Simulation summary

## TaHfScO6 (Pbcn)
DFT-HSE06 results
static relative permittivity: 21.3

## ScAlO3 (R3c)
DFT-r2SCAN results
static relative permittivity: 14.9

## TiZrPb2O6 (P4mm)
DFT-HSE06 results
static relative permittivity: 90.3
lab value: PbZr0.5Ti0.5O3 (tetragonal perovskite, mainly c-axis oriented, slight rhombohedral content, P4mm): static permittivity = 250 (film, along c, 300 K, LCR meter)

## MgNd2GeO6 (P21/c)
DFT-HSE06 results
static relative permittivity: 17.4

## CaGe2O5 (Pbam)
DFT-HSE06 results
static relative permittivity: 10.1
lab value: CaGe2O5 (phase not stated): static permittivity = 10.9 (ceramic, at 10 GHz)

## MgHo2GeO6 (P21/c)
DFT-HSE06 results
static relative permittivity: 16.0

## H-type La2Si2O7 (P-1)
DFT-HSE06 results
static relative permittivity: 14.5

## AlGaLuGdO6 (I41/a)
DFT-HSE06 results
static relative permittivity: 14.2

## NiMgO2 (P4/m)
DFT-HSE06 results
static relative permittivity: 10.7

## PbAl2O4 (Cm)
DFT-r2SCAN results
static relative permittivity: 28.7

## orthorhombic perovskite GaGdO3
r²SCAN, with HSE06's ε∞ results
static relative permittivity: 20.2

## GaInO3 (R3c)
DFT-r2SCAN results
static relative permittivity: 14.1

## BePb2Si2O7 (C2/c)
DFT-r2SCAN results
static relative permittivity: 18.8

## wolframite InTaO4 (P2/c)
DFT-r2SCAN results
static relative permittivity: 17.0

## Hf2B2O7 (Pnma)
DFT-HSE06 results
static relative permittivity: 13.4

## Al4GdNd3O12 (Pm)
r²SCAN, with HSE06's ε∞ results
static relative permittivity: 21.2

## Hf5Mg2O12 (P1)
DFT-r2SCAN results
static relative permittivity: 18.8
lab value: Hf5Mg2O12 (phase not stated): static permittivity = 22 (polycrystalline single-phase film)

## WCa3O6 (P21/c)
DFT-HSE06 results
static relative permittivity: 26.4
lab value: static permittivity = 15.3 (polycrystal, microwave dielectric measurement)

## MgLu2GeO6 (P21/c)
DFT-HSE06 results
static relative permittivity: 16.2

## PaYO4 (I41/amd)
DFT-r2SCAN results
static relative permittivity: 22.2

## ScBiY2O6 (R-3)
DFT-r2SCAN results
static relative permittivity: 33.4

## AlTiAsO6 (P321)
DFT-HSE06 results
static relative permittivity: 21.8

## ScTaO4 (I41md)
DFT-r2SCAN results
static relative permittivity: 39.1

## InLa3O6 (Cmc21)
DFT-r2SCAN results
static relative permittivity: 17.7

## Ca2HfZrO6 (P21/c)
DFT-r2SCAN results
static relative permittivity: 32.7

## Sn2Lu2O7 (Fd-3m)
DFT-r2SCAN results
static relative permittivity: 21.6

## Nd3Si6N11 (P4bm)
DFT-r2SCAN results
static relative permittivity: 13.0

## NdThTaSiO8 (C2)
DFT-r2SCAN results
static relative permittivity: 19.1

## ZrHfInLiS6 (C2/c)
r²SCAN+rVV10 results
static relative permittivity: 21.8

## Th7CeO16 (R-3m)
DFT-r2SCAN results
static relative permittivity: 21.9

## SnHf3O8 (P2/c)
DFT-r2SCAN results
static relative permittivity: 18.7
lab value: SnHf3O8 (alloy, Pbcn): static permittivity = 13 (dielectric measurement)

## pyrochlore Hf2Y2O7
DFT-r2SCAN results
static relative permittivity: 35.8